Calculated properties

Q: What does HSE06 give for praseodymium oxysulphide (Pr2O2S) (space group P-3m1) (remark: 4f levels left out)?
A: The computed band gap is 3.9 eV.

Task: estimate the HSE06 result for Dy6WO12 (space group R-3) (remark: 4f levels left out).
Answer: computed band gap 4.4 eV

Task: estimate the HSE06 result for BiScSe3 (space group R3m).
Answer: computed band gap 1.5 eV

Q: What does GW (G0W0@HSE06) give for AgTaP2O6(P2O7) (space group P2_12_12_1) (start: HSE06)?
A: The computed band gap is 5.4 eV.

Task: estimate the DD-RSH-CAM with spin-orbit coupling result for MgCdZn2Te4 (space group I-4).
Answer: computed band gap 2.5 eV

Task: estimate the HSE06 result for MgGe2B2O8 (space group P-1).
Answer: computed band gap 5.1 eV

Q: What does GW (G0W0@HSE06) give for cubic germanium(II) selenide (start: HSE06)?
A: The computed band gap is 0.2 eV.
Experiment gives GeSe (Pnma) a band gap of 1.0 eV (single crystal, optical absorption).

Q: What does r2SCAN give for Ho5Sb3 (space group P6_3/mcm) (remark: 4f levels left out)?
A: The computed band gap is 0.0 eV.

Q: What does HSE06 give for magnesium hexafluorostannate (MgSnF6) (space group R-3)?
A: The computed band gap is 7.8 eV.

Task: estimate the HSE06 result for zinc monoxide (ZnO) (space group F-43m).
Answer: computed band gap 2.4 eV
In the lab, it shows a band gap of 3.27 eV (zinc blende).

Task: estimate the HSE06 result for Nd3SbO7 (space group Cmcm) (remark: 4f levels left out).
Answer: computed band gap 4.6 eV

Q: What does r2SCAN+rVV10 give for Y2TeSe2 (space group Immm)?
A: The computed band gap is 1.7 eV.

Task: estimate the r2SCAN result for Cs2AgF4 (space group Cmce).
Answer: computed band gap 0.8 eV
As measured, Cs2AgF4 (phase not stated) has an optical gap of 2.2 eV (optical absorption).

Q: What does HSE06 give for Zn16Si7CO40 (space group Cm)?
A: The computed band gap is 4.4 eV.

Task: estimate the HSE06 result for AgCdAlTe3 (space group Cm).
Answer: computed band gap 1.3 eV

Task: estimate the r2SCAN+D4 result for ZrNb2Te6 (space group C2/m) (spin-paired calculation).
Answer: computed band gap 0.0 eV

Q: What does HSE06 give for AgCu3Al4Se8 (space group P1)?
A: The computed band gap is 2.3 eV.

Task: estimate the r2SCAN+rVV10 result for LaMg7 (space group Immm).
Answer: computed band gap 0.0 eV

Q: What does r2SCAN0 give for Ba3Mg8Cd(PO4)8 (space group P-3)?
A: The computed band gap is 7.6 eV.

Q: What does HSE06 give for Ba24Hf5MoO36 (space group P-3)?
A: The computed band gap is 1.9 eV.

Q: What does r2SCANh give for Sr20BiAu7O32 (space group I-42m)?
A: The computed band gap is 1.2 eV.

Task: estimate the HSE06 with spin-orbit coupling result for Ag2InGaTe2Se2 (space group C2).
Answer: computed band gap 1.0 eV

Q: What does DD-r2SCANH with spin-orbit coupling give for BaO3 (space group Aea2)?
A: The computed band gap is 6.4 eV.

Q: What does HSE06 give for K3BiAs6Se12 (space group P-3)?
A: The computed band gap is 2.1 eV.